| Compound | Space group | Case | Method | Remark | Result | experiment |
|---|---|---|---|---|---|---|
| Mg2V2O7 | P-1 | +0.5% uniaxial strain along [010] | SevenNet-0 (machine-learned potential) | - | mean atomic volume 12.7 Å3/atom | unstrained Mg2V2O7 (P-1): volume 12.13 Å³/atom (diffraction) |
| Zr3PdNiCuAl3 | P-6, hexagonal | - | PBEsol | without LO-TO splitting | highest-frequency Γ mode without LO–TO splitting 344 cm⁻¹ | - |
| Sb4SSe3Te2 | R3m, rhombohedral | (0001) plane strained biaxially by -3%, remaining dimensions unchanged | rev-vdW-DF2 | doubtful: the gap is so narrow that the bands may be crossed or inverted | theoretical energy band gap 0.14 eV | - |
| K4InBrCl4 | Cm, monoclinic | (001) plane strained biaxially by +2.4% | CHGNet 0.3.0 (machine-learned potential) | - | mean atomic volume 34.5 Å3/atom | - |